Computed values

| Formula | Symmetry | Case | Theory | Volume [Å³/atom] | measured |
|---|---|---|---|---|---|
| PbHgTe2 | R3m | +1.2% biaxial strain in the (0001) plane | PBE+D3(BJ) | 38.1 | - |
| Hf2ZrSi3N8 | P1, #1 | +2% biaxial strain in the (010) plane | DFT-PBEsol | 11.8 | - |
| BaPbSn2O6 | P4/mmm | - | MACE-MPA-0 (machine-learned potential) | 14.3 | - |
| Si2GeO6 | C222 | -2% biaxial strain in the (001) plane | DFT-r2SCAN | 14.3 | - |
| 15R-SiC | R3m, #160 | - | DFT (LDA) | 10.3 | SiC (P3m1): volume = 10.33 Å³/atom (diffraction) |
| magnesium cadmium zinc oxide Mg2CdZnO4 | P3m1, #156 | -2% biaxial strain in the (11-20) plane | WC | 12.8 | - |
| GeSi5N8 | Pm | -3% biaxial strain in the (001) plane | GFN1-xTB (tight binding) | 11.2 | - |
| LiScS2 | R-3m | -3% biaxial strain in the (0001) plane | DFT-PBE | 17.3 | - |
| zirconium tantalum titanium silicide Zr3TaTi4Si8 | Pmm2, #25 | - | MACE-MPA-0 (machine-learned potential) | 16.1 | - |
| strontium zinc nitride SrZn2N2 | P2/m, #10 | -1.6% uniaxial strain along [100] | PET-MAD-S 1.6 (machine-learned potential) | 14.7 | - |
| B2 TiRh | - | - | PET-OMat-S (machine-learned potential) | 15.0 | TiRh (P4/mmm): volume = 14.95 Å³/atom (diffraction) |
| scandium niobium indium carbide ScNbInC | P6_3mc, #186 | - | DFT-r2SCAN | 16.8 | - |
| CoCu3Al4 intermetallic | P3m1, #156 | - | DFT-PBE | 13.6 | - |
| gamma-Fe2SiO4 | Fd-3m | +1.5% biaxial strain in the (001) plane | PET-OMat-S (machine-learned potential) | 10.4 | unstrained Fe2SiO4 (Fd-3m): volume = 9.98 Å³/atom (296 K, diffraction) |
| calcium manganese phosphide Ca2Mn6P5 | I4/mmm, #139 | - | DFT-PBE | 14.9 | - |
| rutile VO2 | - | - | DFT (LDA) | 9.3 | volume = 9.77 Å³/atom (diffraction) |
| tin zinc telluride SnZnTe2 | P-4m2, #115 | - | DFT (LDA) | 34.3 | - |
| niobium thallium aluminum arsenide NbTlAlAs2 | P-4m2, #115 | - | DFT-PBE | 25.1 | - |
| lithium carbide LiC12 | P6/mmm, #191 | +2.4% uniaxial strain along [1-100] | PBE+D3(BJ) | 8.8 | - |
| gallium scandium oxide GaScO3 | R3, #146 | - | DFT-PBEsol | 11.0 | - |
| thallium lead iodide TlPbI3 | Cmcm, #63 | - | DFT (LDA) | 37.7 | volume = 40.81 Å³/atom (diffraction) |
| EuAgBi intermetallic | P6_3/mmc, #194 | +3% biaxial strain in the (0001) plane | DFT-PBEsol | 26.9 | unstrained EuAgBi (P63/mmc): volume = 27.94 Å³/atom (diffraction) |
| Ti3Al5 intermetallic | Pmmm, #47 | - | DFT-PBEsol | 15.7 | - |
| wurtzite AlN | P63mc | - | DFT-PBE | 10.6 | volume = 10.43 Å³/atom (diffraction) |